Simulation summary

r2SCAN+rVV10 predicts that Li2InSn in P4/mmm has a calculated density of 5.31 g/cc, a decomposition energy (negative if stable) of 33 meV atom⁻¹, a cohesion energy of 2.67 eV/atom and an electronic density of states at the Fermi level N(E_F) of 0.31 per eV per atom. PBEsol with the coupling to phonons gives rock-salt InSe in Fm-3m a Sommerfeld coefficient of 4.69 mJ/(mol K²). r2SCAN+rVV10 gives Ag2SeO3 in P31m an atomic volume of 16.9 Å³/atom. Measurements on Ag2SeO3 (P21/c) find a volume of 14.53 Å³/atom (diffraction). r2SCAN+rVV10 predicts that Na3AgBr4 in Pm-3m has an atomic volume of 24.9 Å³/atom. DD-r2SCANH with spin-orbit coupling gives In₅Te₆Cl₃ in No. 6 a smallest vertical gap relative to the band gap E_g, both from DD-r2SCANH of 0.00 eV. DFT-r2SCAN predicts that TaBeB in P-6m2 has a calculated density of 11.26 g/cc, a decomposition energy (negative if stable) of -82 meV atom⁻¹, a cohesion energy of 6.71 eV/atom and an electronic density of states at the Fermi level N(E_F) of 0.06 per eV per atom. r2SCAN+rVV10 gives MgAl₃Te₄I in No. 164 a net magnetic moment μ of 0.00 μB per atom. DFT-PBEsol predicts that CaBeGe in No. 129 (compare: mixture) has an E_g (PBEsol) of 0.00 eV. r2SCAN+rVV10 predicts that NaAlSe₂ in No. 140 has a net magnetic moment μ of 0.00 μB per atom. r2SCAN, static, by perturbation theory predicts that LaBiTa2O8 in P1 has a zero-frequency second-order non-linear optical coefficient d of the powder of 4.45 pm/V and a maximum static SHG coefficient for parallel polarizations of 7.60 pm/V. r2SCAN+rVV10 gives Nb10O23I4 in Cmm2 an atomic volume of 16.3 Å³/atom. r2SCAN, from the optical spectrum gives C15 CaPd₂ in No. 227 a free-carrier plasma energy of 3.81 eV. r2SCAN, of the electrons alone gives InC2N3 in Ama2 a birefringence Δn of 0.626 and a refractive index n of 2.175. r2SCAN+rVV10 gives ArHfCl₃ in No. 194 a smallest principal value of ħω_p of 0.20 eV, a solar absorption efficiency of a flat surface of 71 %, a quasi-static Q_LSPR (−ε_1/ε_2) at 633 nm of 0.00 and an optical reflectivity at a wavelength of 633 nm of 35 %. DFT-r2SCAN gives BaZnGaSn₂ in No. 107 a phonon-limited resistivity along the most conductive direction at 300 K of 10.09 μΩ cm, a ρ_max/ρ_min over crystal directions of 12.28, a Ziman resistivity ρ_e-ph at T = 77 K (r²SCAN) of 3.04 μΩ cm, a temperature coefficient of the phonon-limited resistivity at 300 K in r2SCAN of 0.344 % per K, a τ_Drude (300 K, r2SCAN) of 10.8 fs and a ħω_p (r²SCAN) of 5.57 eV. an optimally tuned hybrid (PBE-based, with a spin-orbit correction) gives BiAlCl₆ in No. 163 a theoretical energy difference ΔE_g between the smallest direct and fundamental band gaps using the optimally tuned (OT) hybrid of 0.08 eV. DFT-r2SCAN predicts that KZn₄P₃ in No. 166 has an atomic volume of 19.9 Å³/atom. As measured, it has a volume of 20.19 Å³/atom (200 K, diffraction). DFT-HSE06 predicts that monoclinic magnesium tungstate has a formation energy per atom of -2.45 eV/atom. Measurements on MgWO4 (P2/c) find a formation enthalpy of -1515.9 kJ/mol (298.15 K, emf). r2SCAN+rVV10 predicts that KCu₃S₂ in No. 164 has a mean refractive index change per unit pressure of 64.97 10⁻³ per GPa, a highest photoelastic stress coefficient of 57.5 per TPa, a highest AO figure of merit for longitudinal acoustic waves of 166.02 10⁻¹⁵ s³/kg and a highest value of the Brillouin figure n⁷p²/(ρv) of 2646.8 10⁻⁹ m² s/kg. DFT-r2SCAN predicts that Os3Be in P63/mmc has a net magnetic moment μ of 0.00 μB per atom. DFT-r2SCAN predicts that Ba2PbZrO6 in R-3 (remark: without LO-TO splitting) has an ω_max(Γ) of 734 cm-1. vdW-DF3-opt2 gives SiI in P63/mmc a calculated density of 3.97 g/cc and a decomposition energy (negative if stable) of 101 meV atom⁻¹. anisotropic Eliashberg theory in r2SCAN predicts that HfZnAl in No. 74 has a Tc within anisotropic Migdal-Eliashberg theory at the r2SCAN level of 0.0 K. r2SCAN with independent particles and r2SCAN's gap, where absorption reaches 1 per μm predicts that LaZnPO in No. 129 has a photon energy at α = 1 × 10⁴ cm⁻¹ of 2.15 eV. optB86b-vdW predicts that Na₄Bi₂Te in No. 139 has a net magnetic moment μ of 0.00 μB per atom. r2SCAN+rVV10 predicts that CaY₂Te₄ in No. 10 has a net magnetic moment μ of 0.00 μB per atom. derived from r2SCAN and from Eliashberg theory (on PBEsol's linear response) gives Ca2HfTaN4 in R-3m a thermodynamic critical field H_c at 0 K of 73 mT. a calculation of effective masses (r2SCAN on HSE06's structure, without spin-orbit coupling) gives litharge-type tin monoxide a smallest principal effective mass of holes of 0.52 m_0, a maximum eigenvalue of the hole effective-mass tensor of 2.40 m_0, a smallest vertical gap to the next band up among states near the conduction band edge of 0.00 eV, an abs(E_c↑ − E_c↓) of 0.00 eV, a splitting between the spin-up and spin-down valence band maxima of 0.00 eV and a larger of the average electron and hole effective masses in r2SCAN of 1.09 m_0. r2SCAN with spin-orbit coupling gives Cs₂AgPdI₅ in No. 25 a valence-band-edge spin splitting calculated with r²SCAN of 1 meV, a valence-band-edge Rashba constant calculated with r²SCAN of 0.05 eV Å, a uniaxial share of the spin texture around the valence band maximum, calculated with r2SCAN of 96 %, a r2SCAN overall share of valence-band-edge spins along a single axis of 93 % and a CB-edge spin splitting Δ_c from r2SCAN of 6 meV. linear response in PBEsol predicts that SrIrGe₃ in No. 107 has a total EPC strength of 0.38. DFT-r2SCAN predicts that CsRb₂AlF₆ in No. 216 has a highest zone-centre vibrational wavenumber excluding the longitudinal-optical (LO) shift of 570 cm-1, a wavenumber of the most intense infrared absorption band of 570 cm-1, an IR intensity ratio I_max/ΣI of 69 %, a maximum IR mode intensity of 1521 km/mol per formula unit and a ΣI_IR/V (all modes) of 12.27 km/mol per Å³. DFT-HSE06 gives Li₂AgSb in No. 216 an atomic volume of 18.1 Å³/atom. Experiment gives it a volume of 17.83 Å³/atom (diffraction).